1. B1 PbS: PET-OMAD-S (machine-learned potential) mean atomic volume 26 Å³ per atom; vs experiment: volume 25.86 Å³/atom (120 K, diffraction)
2. AlB2-type ZrB2: DFT (PBE) (remark: without LO-TO splitting) highest optical phonon frequency at Γ 760 cm^-1
3. GaBP2 (space group P3m1): DFT (LDA) mean atomic volume 15 Å³ per atom
4. CaB6 (space group Pm-3m): DFT (r2SCAN) unit-cell edge length a 4.139 Å, crystal density 2.457 g/cm3, mean NN distance 1.867 Å; vs experiment: a = 4.15 Å (CaB6 type (D21)), density 2.43 g/cm³ (D2_1)
5. hexagonal diamond Si (space group P63/mmc): GW (G0W0@PBE) theoretical E_gap 0.9 eV; vs experiment: band gap 1.2 eV (4-layer polytype, optical transmission)
6. bcc Na, at a pressure of 4 GPa: DFT (r2SCAN) electronic DOS in a window of about ±0.2 eV centered on the Fermi energy 0.377 states/eV per atom, mean Fermi speed 11.87 10⁵ m/s, direction-averaged Drude plasma frequency 6.990 eV, (ρλ)_avg over directions 11.65 10⁻¹⁶ Ω m²; vs experiment: Na (Im-3m) at ambient pressure: plasma energy 5.91 eV (from optical plasma edge, core polarisation neglected)
7. BeZnSeTe (space group P3m1), -1.5% (0001) biaxial strain: optB86b-vdW+U strain-induced change in total energy 4.350 meV/atom, avg. in-plane stress (+ = tension) -2.099 GPa
8. ordered Sn0.5Ge0.5O2 (space group I-4m2), -3% (100) biaxial strain: PET-OMAD-S+D3(BJ) (machine-learned potential) mean atomic volume 11 Å³ per atom